Simulation summary

B2 InPd, biaxially strained by +3.6% in the (110) plane, cell otherwise fixed | PBEsol | computed energy band gap: 0.0 eV [experiment: unstrained InPd (B2, Pm-3m): band gap = 0 eV (a metal, no gap)]
C₆H₃F₃ [C2/c, no. 15], pressurized to 3 GPa | HSE06+D3 | computed energy band gap: 5.4 eV
wurtzite cadmium(II) telluride, biaxially strained by -0.8% in the (101̄0) plane | B3LYP | computed energy band gap: 1.7 eV [experiment: CdTe (P63mc): band gap = 1.47 eV (film, UV-Vis absorption)]
Hf3Ti2Se9Te [P3m1], -3% uniaxial strain along [11-20] | HSE06+D3(BJ) | computed energy band gap: 0.0 eV
Ni₂Ir₃La [P6/mmm, no. 191] | LDA | computed energy band gap: 0.0 eV
Zr₄N₅ [I4/m, no. 87], biaxially strained by +0.8% in the (001) plane | r2SCAN | computed energy band gap: 0.0 eV
Pb3Hg5Te8 [P3m1] | CAM-B3LYP | computed energy band gap: 2.7 eV
C₈H₆BrN₃O₂ [P1̄, no. 2], pressurized to 1 GPa | r²SCAN0 | computed energy band gap: 4.6 eV
CH₇P₇O₄ [Pc, no. 7] | rVV10 | computed energy band gap: 1.2 eV
Al2GeSe [I-42d], -0.8% biaxial strain in the (001) plane | LDA | computed energy band gap: 1.1 eV
CeZnPb [P63/mmc] | PBEsol | computed energy band gap: 0.0 eV
V3Re4Si [Pmmm], on the lattice of V3Mn4Si | r2SCAN | computed energy band gap: 0.0 eV
magnesium aluminium oxide spinel, -1.5% [111] uniaxial strain | HSE06 | computed energy band gap: 7.2 eV
SrBaO₂ [P6̄m2, no. 187] | WC | computed energy band gap: 2.7 eV
Mo₄W₄Nb₃Ta₃ [Cmmm, no. 65] | HSE06 | computed energy band gap: 0.0 eV
C₆H₈O₂ [C2/c, no. 15] | B3LYP | computed energy band gap: 3.9 eV